| crystal | space group | system | theory | remark | result | measured |
|---|---|---|---|---|---|---|
| LiHg₂GaTe₄ (lithium mercury gallium telluride) | I4̄2m, tetragonal | - | PET-MAD-S 1.6 (machine-learned potential) | - | bulk modulus 33 GPa | - |
| Cs₂CuAuCl₆ (cesium copper gold chloride) | I4/mmm, tetragonal | F_Cl defect (next to 1 Au), site fraction 1/18 | vdW-DF3-opt2 | - | substitution energy -0.89 eV | - |
| intermetallic BaSrPtZn | R3m, rhombohedral | - | BEEF-vdW | - | density of states within about 0.4 eV of the Fermi level 0.742 states/eV per atom | - |
| ordered Cd₀.₈Hg₀.₂Te(010) surface | Cm, monoclinic | slab thickness = 4.6 Å | r2SCAN | - | electron affinity 3.38 eV | - |
| xenotime-type ScAsO₄ | - | - | r2SCAN | - | lattice constant a 6.744 Å; lattice constant c 6.144 Å | a = 6.72, c = 6.112 Å (zircon type) |
| BaMg4Ge3 | P4/mmm | neutral Mg vacancy, 32-atom cell, from the pure elements | PBEsol | - | formation energy 1.28 eV | - |
| Mn₅Fe₃Co₄Sn₂Si₂ | I4̄2m, tetragonal | - | PET-OMat-S (machine-learned potential) | - | formation energy -0.11 eV/atom | - |
| intermetallic SrMg₄ | I4/m, tetragonal | - | r2SCAN | - | volume 28.0 Å³/atom | SrMg4 (P63/mmc): volume 30.15 Å³/atom (diffraction) |
| CsAsF₄ | C2, monoclinic | - | HSE06 | - | volume 22.5 Å³/atom | CsAsF4 (P21): volume 21.10 Å³/atom (diffraction) |
| K4CuAgSb2 | C2/m | - | PBEsol | doubtful | static dielectric constant 12.3 | - |
| intermetallic Pt₇Ni | Fm3̄m, cubic | Oᵢ⁰ defect, calculated in a cell of 32 atoms | BLYP | doubtful | net spin moment of the cell 5.263 μB | - |
| intermetallic Sc₂CoGa | P4/mmm, tetragonal | Rh_Co defect, site fraction 1/8 | r2SCAN | - | lattice constant a 3.252 Å; lattice constant c 6.550 Å; mean distance from the doped site to its 8 nearest neighbours 2.774 Å; change in volume per atom 0.352 % | - |
| ScAl2B3N6 | P31m | - | r2SCAN | doubtful: it includes the strain energy of another functional's geometry | energy of mixing from AlBN2 and ScBN2 in the P3m1 structure 7.295 meV/atom | - |
| TbIrSi₃ (terbium iridium silicide) | I4mm, tetragonal | - | PBEsol | - | lattice constant a 4.148 Å; lattice constant c 9.752 Å | - |
| intermetallic CaMg₂Zn₉ | C2/m, monoclinic | - | PET-MAD-S 1.6 (machine-learned potential) | - | lowest optical phonon at the zone centre (negative if imaginary) 74.75 cm⁻¹ | - |
| V₂GaC MAX phase | - | Ge_Ga defect, site fraction 1/8 | PBEsol | - | substitution energy -0.02 eV | - |
| NbS (niobium sulfide) | P3m1, trigonal | Cu_Nb defect, site fraction 1/18 | vdW-DF3-opt1 | doubtful: it includes the strain energy of another functional's geometry | substitution energy 1.57 eV | - |
| TlHfS₂F(010) surface | P2₁/m, monoclinic | slab thickness = 7.3 Å | r2SCAN | - | ionization energy 6.13 eV | - |
| AlIn₄GaP₄As₂ | Cm, monoclinic | - | LAK | doubtful: it includes the strain energy of another functional's geometry | energy of mixing from In5GaP4As2 and Al5GaP4As2 in the Cm structure 22.12 meV/atom | - |
| ordered Si₀.₅Ge₀.₅ | P2₁/m, monoclinic | Ge_Si⁰ defect (next to 3 Ge and 1 Si), calculated in a cell of 48 atoms | GFN1-xTB (tight binding) | - | theoretical gap between filled and empty levels 0.080 eV | - |
| intermetallic RhPdCu₆ | P4/mmm, tetragonal | V_Cu⁰ defect (next to 8 Cu and 4 Rh), calculated in a cell of 32 atoms | r2SCAN | - | mean outward shift of the defect site's first shell of neighbours -0.026 Å; largest shift of a host atom 0.061 Å | - |
| Hf₅Ta₂C₇ (hafnium tantalum carbide) | P1̄, triclinic | V_C⁰ defect (next to 5 Hf and 1 Ta), calculated in a cell of 28 atoms | OFR2 | - | density of states within about 0.4 eV of the Fermi level 0.226 states/eV per atom | - |
| SrWO4 | Cmc21 | - | HSE06 | - | theoretical band gap 3.62 eV | - |
| Sr₂Ca₃Bi₂O₂ (strontium calcium bismuth oxide) | P4̄m2, tetragonal | - | HSE06 | doubtful: it includes the strain energy of another functional's geometry | energy of mixing from Sr5Bi2O2 and Ca5Bi2O2 in the P4/mmm structure 9.672 meV/atom | - |
| MnAu2Ga | Fm-3m | (110) surface, 6.7 Å film | r2SCAN | - | net magnetic moment 1.12 μB/atom | - |
| SrCuSn2 | - | (001) film, about 9 Å thick | r2SCAN | - | theoretical band gap 0.00 eV | - |
| Li3SrNb4O12 | Im-3 | neutral Li vacancy, 40-atom cell | HISS | - | density of states within about 0.4 eV of the Fermi level 0.104 states/eV per atom | - |
| intermetallic VCuAl(001) surface | P4/nmm, tetragonal | slab thickness = 8.4 Å | PBEsol | - | density of states within about 0.2 eV of the Fermi level 0.596 states/eV per atom | - |
| ordered Ta₀.₈Nb₀.₂C(001) surface | I4/m, tetragonal | slab thickness = 4.4 Å | PBEsol | - | surface energy 1.96 J/m2 | - |
| Co2Ge | P4/nmm | neutral Ge-on-Co antisite (9-fold site), 24-atom cell, Co-rich | PBEsol | - | formation energy 0.79 eV | - |
| intermetallic CoPt₂Ni(100) surface | I4/mmm, tetragonal | slab thickness = 9.4 Å | r²SCAN+rVV10 | doubtful: it includes the strain energy of another functional's geometry | surface energy 2.58 J/m2 | - |
| MnBiAsO₅ | P1̄, triclinic | Cr_Mn defect, site fraction 1/4 | HSE06 | doubtful | theoretical widest gap near the Fermi level 2.406 eV | - |